Crystal  Space group  Case  Theory  Remark  Result  expt.
CaClHO  P6<sub>3</sub>mc  -  r²SCAN+rVV10  -  V/N 15.6 Å³/atom  -
Mg<sub>2</sub>NiO<sub>3</sub>  C2/m  -  r²SCAN+U+rVV10  -  magnetic moment 0.00 μ_B/atom  -
PdZn<sub>3</sub>  I4/mmm  -  r2SCAN  -  K<sub>0</sub> 132 GPa  -
Bi<sub>7</sub>NiS<sub>48</sub>Sb<sub>24</sub>  Cm  -  r²SCAN+rVV10  -  heat of formation -0.31 eV per atom  -
Cu2InGaTe4  I-4  (110) surface  r2SCAN  -  surface energy γ 0.36 J m-2  -
AlLa<sub>3</sub>MgS<sub>7</sub>  P6<sub>3</sub>  -  HSEsol  -  computed band gap E<sub>g</sub> 3.15 eV  -
AgPPtS<sub>2</sub>  P2<sub>1</sub>/c  -  r²SCAN+rVV10  no self-trapped carrier was found  hole self-trapping energy 0.00 eV  -
CsCu4S3  P4/mmm  -  r2SCAN  -  heat of formation -0.53 eV per atom  -
PPt<sub>5</sub>Tl  P4/mmm  -  r2SCAN  -  D<sub>calc</sub> 17.83 g/cm^3; energy relative to the most stable decomposition products -8 meV atom⁻¹; cohesive energy 5.11 eV per atom; D(E<sub>F</sub>) 0.20 per eV per atom  -
AgGa<sub>5</sub>Rh<sub>6</sub>(010) slab  Cmmm  -  r2SCAN  -  surface energy γ 1.57 J m-2  -
B<sub>4</sub>VW<sub>2</sub>  Immm  -  r2SCAN  -  G-modulus 220 GPa; Young modulus 538 GPa  -
Heusler MgNi<sub>2</sub>Sn  -  -  r2SCAN  -  V/N 14.3 Å³/atom  volume 14.17 Å³/atom (diffraction)
La<sub>32</sub>N<sub>31</sub>S  Pm-3m  -  r2SCAN  -  magnetic moment 0.00 μ_B/atom  -
Ag3PTe4  Pmn21  -  HSE06  -  magnetic moment 0.00 μ_B/atom  -
Cd<sub>2</sub>MgSSe<sub>2</sub>  Cc  -  r2SCAN  -  computed band gap E<sub>g</sub> 2.01 eV  -
TlScS2  P63/mmc  -  r2SCAN  -  V/N 23.2 Å³/atom  -